Calculated properties

crystal & symmetry & case & experiment & functional & remark & result \\
\hline
orthorhombic AgCu$_{2}$PS$_{4}$ & Pmn2$_{1}$, No. 31 & +0.8% uniaxial strain parallel to [010] & - & GW (G₀W₀@HSE06) & - & calculated smallest direct gap 2.531 eV \\
trigonal BaRhO$_{6}$I & P312, No. 149 & +2.25% [11$\bar{2}$0]/[0001] shear strain & - & HISS+SOC & - & calculated smallest direct gap 4.452 eV \\
Cs6H4IBr & C2/m & - & - & HSE & - & calculated smallest direct gap 3.727 eV \\
trigonal MgCd$_{5}$S$_{2}$Te$_{4}$ & P3m1, No. 156 & - & - & HSE & - & calculated smallest direct gap 1.073 eV \\
high-temperature hexagonal BaAl$_{2}$O$_{4}$ & - & -1.5% uniaxial strain parallel to [1$\bar{1}$00] & unstrained BaAl2O4 (P63): band gap = 5.8 eV (approximate) & BLYP & - & calculated smallest direct gap 4.424 eV \\
rhombohedral LuAgSSe & R$\bar{3}$m, No. 166 & - & - & GGA-PBEsol & - & calculated smallest direct gap 1.428 eV \\
tetragonal ordered InP$_{0.8}$As$_{0.2}$ & I$\bar{4}$m2, No. 119 & - & - & GGA-PBEsol & - & calculated smallest direct gap 0.343 eV \\
orthorhombic BaPb$_{3}$Se$_{4}$ & Cmmm, No. 65 & fixed BaPb$_{3}$S$_{4}$ cell & - & MN15 & - & calculated smallest direct gap 2.258 eV \\
rhombohedral CdInAsS & R3m, No. 160 & -0.75% uniaxial strain parallel to [0001] & - & HSE & - & calculated smallest direct gap 0.922 eV; energy relative to the unstrained cell 0.465 meV/atom; uniaxial stress, positive in tension -0.638 GPa \\
GaAlN2 & I-42d & +2.4% biaxial strain in the (100) plane, other dimensions held & - & HSE & - & calculated smallest direct gap 3.808 eV \\
K2LaBiTe4 & P2/m & - & - & HISS & - & calculated smallest direct gap 2.415 eV \\
lithium niobate-type MgTiO$_{3}$ & - & -1% uniaxial strain parallel to [0001] & unstrained MgTiO3 (geikielite, R-3): band gap = 3.7 eV & DD-r²SCANH & - & calculated smallest direct gap 5.784 eV \\
tetragonal InAsS$_{4}$ & I$\bar{4}$, No. 82 & fixed InPS$_{4}$ cell & - & HSE & - & calculated smallest direct gap 3.398 eV \\
rhombohedral ordered SnS$_{0.4}$Se$_{0.4}$Te$_{0.2}$ & R3m, No. 160 & +2.4% biaxial strain in (10$\bar{1}$0), no Poisson relaxation & - & SCAN+rVV10 & doubtful: the cells may differ in a second way, such as a distortion that only some of them made, so their differences needn't come from the stated change & calculated smallest direct gap 0.375 eV \\
Ga2AlPTe3 & Cm & - & - & PBEsol0 & - & calculated smallest direct gap 1.401 eV \\
cubic GaVO$_{4}$ & F$\bar{4}$3m, No. 216 & fixed AlVO$_{4}$ cell & - & r²SCANh & - & calculated smallest direct gap 5.439 eV \\
Rb2Au6Se3S & Cm & - & - & RS-DDH & - & calculated smallest direct gap 2.280 eV \\
2H-YCuO2 & P63/mmc & -1.6% uniaxial strain along [0001] & - & HSE & - & calculated smallest direct gap 4.016 eV; energy relative to the unstrained cell 2.794 meV/atom; uniaxial stress, positive in tension -3.618 GPa \\
orthorhombic ordered Zr$_{0.25}$Ti$_{0.25}$Hf$_{0.5}$O$_{2}$ & Immm, No. 71 & - & - & TPSS & - & calculated smallest direct gap 2.762 eV \\
trigonal ordered W$_{0.5}$Mo$_{0.5}$S$_{0.25}$Se$_{1.75}$ & P3m1, No. 156 & - & - & PBEsol+SOC & - & calculated smallest direct gap 0.534 eV \\
trigonal BaLuO$_{6}$Cl & P312, No. 149 & - & - & GGA-PBEsol & - & calculated smallest direct gap 1.185 eV \\
tetragonal scheelite BiVO4 & I41/a & - & - & r²SCAN & - & calculated smallest direct gap 2.492 eV \\
rhombohedral ScInO$_{3}$ & R$\bar{3}$, No. 148 & - & - & evGW0@PBEsol & - & calculated smallest direct gap 5.106 eV \\
trigonal Ba$_{3}$SrTa$_{2}$O$_{9}$ & P$\bar{3}$m1, No. 164 & (10$\bar{1}$0)-plane biaxial strain: +2.4% & - & HISS & - & calculated smallest direct gap 5.798 eV; energy relative to the unstrained cell 10.07 meV/atom; mean in-plane stress, positive in tension 4.221 GPa \\
hexagonal LiO & P63/mmc & +1.6% biaxial strain in the (0001) plane & unstrained LiO (P63/mmc): optical gap = 3.0 eV (powder, 295 K, UV/Vis diffuse reflectance) & DD-RSH-CAM & - & calculated smallest direct gap 7.044 eV \\
cubic perovskite LaAlO$_{3}$ & - & - & LaAlO3 (R-3c): band gap = 5.6 eV (single crystal, optical measurement) & evGW@r²SCAN & - & calculated smallest direct gap 5.992 eV \\
tetragonal PbF$_{2}$ & P4$_{2}$/mnm, No. 136 & - & PbF2 (cubic, Fm-3m): band gap = 5.0 eV & LDA & - & calculated smallest direct gap 3.725 eV \\
tetragonal ScNbO$_{4}$ & I4$_{1}$/a, No. 88 & fixed YNbO$_{4}$ cell & ScNbO4 (P2/c): optical gap = 4.8 eV (from a fit with excitons, not a Tauc plot, at room temperature, by diffuse reflectance, on a powder) & GGA-PBEsol & - & calculated smallest direct gap 3.393 eV \\
Zr3S2Se4 & P-3m1 & -1% biaxial strain in the (0001) plane & - & LDA & doubtful: the gap is so narrow that the bands may be crossed or inverted & calculated smallest direct gap 0.579 eV \\
hexagonal ordered Si$_{0.5}$Sn$_{0.5}$ & P$\bar{6}$m2, No. 187 & +2% biaxial strain in (0001), no Poisson relaxation & - & HSE & - & calculated smallest direct gap 0.459 eV \\
trigonal MgZn$_{5}$S$_{4}$Se$_{2}$ & P3m1, No. 156 & - & - & HSE & - & calculated smallest direct gap 2.782 eV \\
tetragonal SrGaAlTe$_{4}$ & P4/nbm, No. 125 & fixed BaGaAlTe$_{4}$ cell & - & MS1 & - & calculated smallest direct gap 1.320 eV \\